Computed values

Within PET-OMat-S (machine-learned potential), Cr3Si-type V3Ge is found to have a volume per atom of 13.5 Å^3/atom. Measurements on V3Ge (Pm-3n) find a volume of 13.69 Å³/atom (diffraction).
D022 InPd3 was studied in MS2, where its D(E) averaged from about 0.2 eV below to about 0.2 eV above EF equals 0.448 states/eV per atom and its mean carrier speed at the Fermi energy equals 5.848 10⁵ m/s.
Within mBEEF, BiLaS (P4/nmm) is found to have a computed energy band gap of 0.00 eV.
Within DFT (PBEsol), PrKS2 (R-3m) is found to have a formation energy from the elements of -1.83 eV/atom.
Zn6IrCdBa (P3m1) was studied in HISS, where its volume per atom equals 19.2 Å^3/atom.
Within PET-OMat-S (machine-learned potential), Fe2Nb (Fd-3m) is found to have a VRH shear modulus G of 60.46 GPa, an E_VRH of 158.5 GPa, a stiffness matrix element C11 of 206.8 GPa, a stiffness matrix element C12 of 106.4 GPa, a stiffness matrix element C44 of 68.45 GPa and a νH of 0.311.
Pd4Co2Fe2As3P (Fmm2) was studied in BEEF-vdW, where its computed energy band gap equals 0.00 eV.
VW7 (P4/mmm) was studied in HSE12 (remark: without LO-TO splitting), where its top zone-centre optical mode equals 307 cm⁻¹.
AgRu3Y2 (R-3m) was studied in BEEF-vdW, where its formation energy from the elements equals -0.19 eV/atom.
Within HSE06 hybrid DFT, Cu7Nb6 (R-3m) (in the Nb6Pt7 lattice) is found to have a net spin moment of 0.23 μB/atom.
Within DFT (PBEsol), Ni2SrGe2 (I4/mmm) is found to have a D(E) averaged from about 0.4 eV below to about 0.4 eV above EF of 0.664 states/eV per atom.
Within PET-OMat-S (machine-learned potential), Al3Ni2Ta (P4/mmm) is found to have a lowest zone-center optical phonon frequency (negative if imaginary) of 104.2 cm⁻¹.
Ta2MoCo6Al3 (P4/mmm) was studied in DFT-LDA (remark: doubtful: it includes the strain energy of another functional's geometry), where its formation energy from the elements equals -0.43 eV/atom.
Within DFT (PBEsol), Nb3Co3Pt2 (Pmm2) is found to have a density of 12.21 g/cc, an average distance from each atom to its closest neighbor of 2.469 Å, an a-axis length of 4.847 Å, a b-axis lattice constant of 4.955 Å, a c lattice constant of 4.789 Å and an average Nb-site bond length (14 nearest neighbors) of 2.835 Å.
Within DFT-LDA, VBaO3 (Pm-3m) is found to have a net spin moment of 0.05 μB/atom.
TaKO2 (R3m) was studied in DFT (PBEsol), where its density equals 8.381 g/cc, its average distance from each atom to its closest neighbor equals 2.254 Å, its a-axis length equals 2.981 Å, its c lattice constant equals 19.46 Å and its average K-site bond length (6 nearest neighbors) equals 2.604 Å.